Calculated properties

optB86b-vdW run on CdLuAlSe3Te in P1 finished: m_e* = 0.22 mₑ
PET-OMAD-S (machine-learned potential) run on In2Al5P3As4 in R3m finished: formation energy from the elements = -0.38 eV per atom
DFT-PBEsol run on HfTiAu2 in P4mm, at 10 GPa finished: DOS within ~0.2 eV of E_F = 0.486 states/eV per atom, ⟨v_F⟩ = 4.548 10⁵ m/s
DFT-HSE06 run on ordered Ga0.75Al0.25N in Amm2, +1.5% uniaxial strain along [001] finished: computed electronic band gap = 3.45 eV; vs lab value: Ga0.75Al0.25N (alloy): optical gap = 4.2 eV (film, nanostructure, 10 K, approximate absorption edge, waveguide layer in GaN quantum dot heterostructure, photoluminescence excitation)
PET-OMAD-S (machine-learned potential) run on WZ aluminium arsenide finished: elastic tensor component C44 = 29.52 GPa, max. Γ phonon freq. (computed cell) = 355.1 1/cm, polycrystalline Poisson's ratio ν (Hill average) = 0.285, speed of sound (longitudinal, polycrystalline) = 5.636 km s⁻¹, shear sound speed (polycrystalline) = 3.091 km s⁻¹, Debye temperature from elastic constants = 361.3 K; vs lab value: AlAs (F-43m): longitudinal speed of sound = 5.7 km/s (approximate, derived from GaAs/AlAs superlattice line frequencies with elastic model, along growth axis, Raman folded acoustic phonons); AlAs (sphalerite, F-43m): Debye temperature = 417 K; AlAs (zincblende, F-43m): Poisson's ratio = 0.3
DFT-HSE06 run on LaAlF6 in Fm-3m finished: computed smallest direct gap = 9.274 eV
DFT-r2SCAN run on coesite (silicon dioxide), +1% biaxial strain in the (010) plane finished: volume per atom = 11.6 Å³ per atom; vs lab value: unstrained SiO2 (C2/c): volume = 12.71 Å³/atom (diffraction)
DFT-HSE06 run on Heusler TaNi2Al, +1% biaxial strain in the (001) plane finished: volume per atom = 13.1 Å³ per atom
r2SCAN+D3(BJ) run on CuScW2O8 in C2/c finished: formation energy from the elements = -2.44 eV per atom
optB86b-vdW run on AlGe2Sb in I-42d, +0.8% biaxial strain in the (001) plane finished: strain energy per atom = 0.894 meV atom⁻¹, mean in-plane stress σ_∥ (positive = tensile) = 0.644 GPa
r2SCAN+rVV10 run on ordered MgBe2S1.5Se1.5 in P3m1 (remark: doubtful: it includes the strain energy of another functional's geometry) finished: formation energy from the elements = -1.19 eV per atom
HSE12 run on Al4BP4Sb in R3m, at 3 GPa finished: computed electronic band gap = 0.00 eV
DFT-r2SCAN run on CdSn2Se2Te in P3m1 finished: formation energy from the elements = -0.41 eV per atom
DFT-PBEsol run on CdSiF6 in R-3 finished: static relative permittivity = 5.6
DFT-r2SCAN run on zirconium(IV) sulfide in Fd-3m finished: volume per atom = 23.9 Å³ per atom
r2SCAN+rVV10 run on PtNi3O6 in R3, +3% biaxial strain in the (0001) plane finished: largest atomic spin magnetic moment = 1.611 μ_B, strain energy per atom = 18.71 meV atom⁻¹, mean in-plane stress σ_∥ (positive = tensile) = 10.26 GPa